{"formula": "Al4P3As", "sg": "P3m1", "case": "(11-20) surface, 9.7 Å film", "xc": "DFT-PBEsol", "calculated minimum direct energy gap [eV]": 1.717}
{"formula": "rhombohedral Ga3B2P3Sb2", "sg": "R3m", "case": "(11-20) slab, t_film = 7.5 Å", "xc": "DFT-r2SCAN", "calculated minimum direct energy gap [eV]": 1.130}
{"formula": "wolframite-type ZnMoO4", "case": "(110) slab, t_film = 10.8 Å", "xc": "DFT-HSE06", "calculated minimum direct energy gap [eV]": 4.152, "lab value": "ZnMoO4 (P2/c): optical gap = 3.17 eV (at an unstated temperature, by optical absorption, on a powder of microcrystals)"}
{"formula": "Cs2HgF4", "sg": "I4/mmm", "xc": "r²SCAN-L", "calculated minimum direct energy gap [eV]": 3.619}
{"formula": "hexagonal BeZn2STe2", "sg": "P63mc", "case": "(10-10) slab, t_film = 3.5 Å", "xc": "HSE12+SOC", "calculated minimum direct energy gap [eV]": 3.235}
{"formula": "orthorhombic Cs2PdS2", "sg": "Cmc21", "case": "(010) slab, t_film = 12.5 Å", "xc": "DFT-PBEsol", "calculated minimum direct energy gap [eV]": 0.969}
{"formula": "orthorhombic Cu2GeSe3", "sg": "Cmc21", "xc": "DFT-HSE06", "calculated minimum direct energy gap [eV]": 0.904, "lab value": "Cu2GeSe3 (Imm2): band gap = 0.78 eV (direct)"}
{"formula": "Sn2GeSiO8", "sg": "Imm2", "case": "(100) surface, 9.7 Å film", "xc": "WC", "calculated minimum direct energy gap [eV]": 1.245}
{"formula": "orthorhombic Sn2Se3", "sg": "Pnma", "case": "(001) slab, t_film = 7.1 Å", "xc": "DFT-r2SCAN", "calculated minimum direct energy gap [eV]": 1.039}
{"formula": "tetragonal RbLiCl2", "sg": "P4/nmm", "case": "(100) slab, t_film = 4.7 Å", "xc": "HSE12s", "calculated minimum direct energy gap [eV]": 6.326}
{"formula": "orthorhombic MgCdS2", "sg": "Pmmn", "case": "(010) slab, t_film = 7.9 Å", "xc": "DFT-HSE06", "calculated minimum direct energy gap [eV]": 2.157}
{"formula": "orthorhombic CsPb2Cl5", "sg": "Immm", "xc": "DFT-HSE06", "calculated minimum direct energy gap [eV]": 4.598}